PBEsol run on trigonal HfTa5C6 (space group #164) finished: cell volume per atom = 11 Å³/atom
PBEsol run on orthorhombic BaAl2Se2Te2 (space group #66), -1% uniaxial strain parallel to [100] finished: cell volume per atom = 31 Å³/atom
HISS run on rhombohedral InGa5B2Sb8 (space group #160), -1% uniaxial strain parallel to [11-20] finished: cell volume per atom = 26 Å³/atom
r2SCAN run on trigonal NaIrSe2 (space group #164) finished: cell volume per atom = 21 Å³/atom
AM05 run on tetragonal CaZr2Pt3 (space group #123) finished: cell volume per atom = 20 Å³/atom
LDA run on tetragonal SrPtGe3 (space group #107), under 5 GPa finished: cell volume per atom = 19 Å³/atom
PBEsol run on cubic W3Pd (space group #223) finished: cell volume per atom = 15 Å³/atom
r²SCANh+SOC run on monoclinic Zn2Y2Cu2As3P (space group #8), -1% biaxial strain parallel to (001) finished: cell volume per atom = 19 Å³/atom
rigid-ion Morse (force field) run on cubic strontium titanium trioxide (space group #221) finished: cell volume per atom = 12 Å³/atom; vs lab value: volume = 11.91 Å³/atom (diffraction)
PBEsol run on monoclinic BaAg2SiS2Te2 (space group #5) finished: cell volume per atom = 26 Å³/atom
PET-MAD-S 1.6 (machine-learned potential) run on orthorhombic Tl2SCl6 (space group #71) finished: cell volume per atom = 26 Å³/atom
PBEsol run on BeZn2S3 (space group Imm2) finished: cell volume per atom = 17 Å³/atom